First-principles data

CaV4O9 in No. 85
functional: PBE+U
volume: 13 Å³ per atom
expt.: volume 12.42 Å³/atom (diffraction)

Hf2Sn2S7Se in Cm, +1% biaxial strain in the (001) plane
functional: PBEsol
lattice constant a: 12.84 Å
lattice constant b: 7.323 Å
lattice constant c: 7.288 Å
density: 5.296 g/cm³
mean distance to the nearest neighbour: 2.542 Å
shortest distance from Se to its first shell of neighbours: 2.669 Å

MgZnTe2 in No. 156
functional: MACE-MPA-0+D3(BJ) (machine-learned potential)
remark: without LO-TO splitting
highest zone-center phonon frequency: 257 cm⁻¹

Li2SbNbO6 in No. 148, -2% uniaxial strain along [11-20]
functional: PBEsol
energy relative to the unstrained cell: 2.901 meV/atom
uniaxial stress, positive in tension: -4.446 GPa

zincblende mercury(II) selenide, -1.2% biaxial strain in the (001) plane
functional: Stillinger-Weber (force field)
volume: 28 Å³ per atom
expt.: unstrained HgSe (F-43m): volume 27.98 Å³/atom (diffraction)

cubic MgPb2TeO6, +1.5% biaxial strain in the (001) plane
functional: PBEsol
mean electron effective mass: 0.46 electron masses

Zr2CN in No. 166, on the lattice of Ti2CN
functional: optB88-vdW
density of states within about 0.2 eV of the Fermi level: 0.210 states/eV per atom
mean Fermi velocity: 9.240 10⁵ m/s

CrMnSTe in No. 156
functional: PBE
remark: doubtful: it includes the strain energy of another functional's geometry
formation energy: -0.3 eV per atom

Au4Pb2P3Sb in No. 8
functional: PET-MAD-S 1.6 (machine-learned potential)
remark: without LO-TO splitting
highest zone-center phonon frequency: 447 cm⁻¹

SnMgSe2 in No. 99, at 4 GPa
functional: rev-vdW-DF2
remark: doubtful
density of states within about 0.4 eV of the Fermi level: 0.180 states/eV per atom

Ba2NbSnO6 in No. 123, -2.25% biaxial strain in the (001) plane, other dimensions held
functional: PBE
density of states within about 0.2 eV of the Fermi level: 0.318 states/eV per atom

Hf2Ti3N5 in No. 166, -1% uniaxial strain along [0001]
functional: PBE
volume: 10 Å³ per atom

α-Si3N4 in P31c, -0.5% biaxial strain in the (0001) plane
functional: PET-MAD-S 1.6 (machine-learned potential)
volume: 10 Å³ per atom
expt.: unstrained Si3N4 (P31c): volume 10.49 Å³/atom (diffraction)

Sc2HfO5 in Cmc21
functional: PBEsol
remark: doubtful
hole mass (harmonic mean over directions): 1.181 m_e

CoNiGe2 in No. 31
functional: PBEsol
lattice constant a: 3.336 Å
lattice constant b: 5.274 Å
lattice constant c: 5.861 Å
density: 8.467 g/cm³
mean distance to the nearest neighbour: 2.312 Å

Pb2ZrTiO6 (lead zirconate titanate 50/50) in No. 107
functional: revPBE
remark: doubtful: it includes the strain energy of another functional's geometry
formation energy: -2.2 eV per atom

Ga3PAs2 in No. 9
functional: PET-OMat-S (machine-learned potential)
energy relative to the Imm2 order: -0.594 meV/atom

NiAs-type platinum monobismuthide
functional: r2SCAN
volume: 23 Å³ per atom
expt.: volume 22.13 Å³/atom (diffraction)

HfZrSe4 in No. 11, -2% uniaxial strain along [100]
functional: PBE
mean electron effective mass: 0.36 electron masses

CdHgSSe in P3m1
functional: LDA
bulk modulus: 70 GPa

CaTiO2F2 in R3m
functional: SevenNet-0 (machine-learned potential)
shear modulus (Hill average): 28.59 GPa
Young's modulus (Hill average): 79.75 GPa
elastic constant C11: 160.9 GPa
elastic constant C12: 136.5 GPa
elastic constant C13: 96.00 GPa
elastic constant C33: 163.6 GPa

TaWS2Se2 in P3m1, +1% biaxial strain in the (0001) plane, other dimensions held
functional: r²SCAN+D3(BJ)
mean distance to the nearest neighbour: 2.497 Å
shortest distance from Se to its first shell of neighbours: 2.547 Å
longest distance from Se to its first shell of neighbours: 2.584 Å

IrRh in No. 123, -1.5% biaxial strain in the (001) plane
functional: PET-OMAD-S (machine-learned potential)
remark: without LO-TO splitting
highest zone-center phonon frequency: 207 cm⁻¹

gamma-vanadium dihydride
functional: PET-OMat-S (machine-learned potential)
bulk modulus: 172 GPa

Mg2ZnO3 in No. 139, +1.5% biaxial strain in the (001) plane
functional: PBEsol
remark: without LO-TO splitting
highest zone-center phonon frequency: 562 cm⁻¹

ZrTiGe2 in No. 166, +0.8% uniaxial strain along [0001]
functional: PBE
lattice constant a: 3.802 Å
lattice constant c: 18.25 Å
density: 6.200 g/cm³
mean distance to the nearest neighbour: 2.642 Å
shortest distance from Ti to its first shell of neighbours: 2.611 Å
longest distance from Ti to its first shell of neighbours: 2.611 Å

Dy3Co8Sn4 in P63mc
functional: PBE
volume: 17 Å³ per atom

BaHfN2 in No. 160
functional: PET-MAD-S 1.6+D3(BJ) (machine-learned potential)
volume: 19 Å³ per atom

Ti4WC5 in No. 166
functional: PBEsol
density: 7.256 g/cm³
mean distance to the nearest neighbour: 2.146 Å
lattice constant a: 3.038 Å
lattice constant c: 37.39 Å
mean distance from the Ti site to its 6 nearest neighbours: 2.150 Å

thiospinel zinc thiochromite
functional: HSE06
largest spin moment on one atom: 2.842 μB

GeS, sheet
functional: PBE
lowest optical phonon at the zone centre (negative if imaginary): 87.04 cm⁻¹

MgZn4O5 in No. 44, +2.4% uniaxial strain along [010], other dimensions held
functional: PBEsol
mean electron effective mass: 0.18 electron masses